According to r²SCAN, 6H-TiBaO3 (uniaxial strain ∥ [1-100]: -2%) has a volume of 13.1 Å³ per atom. Experimentally, unstrained TiBaO3 (P63/mmc) has a volume of 13.21 Å³/atom (296 K, diffraction).
At the GGA-PBE level, BaSb2 [P21/m] (+1.5% uniaxial strain along [010]) shows a volume of 36.6 Å³ per atom.
At the GGA-PBEsol level, NbFePb2O6 [#25] (AFM, alternating (010) planes) shows a volume of 13.5 Å³ per atom.
According to GGA-PBE, ordered CuS0.6Se0.4 [#160] has a volume of 18.9 Å³ per atom.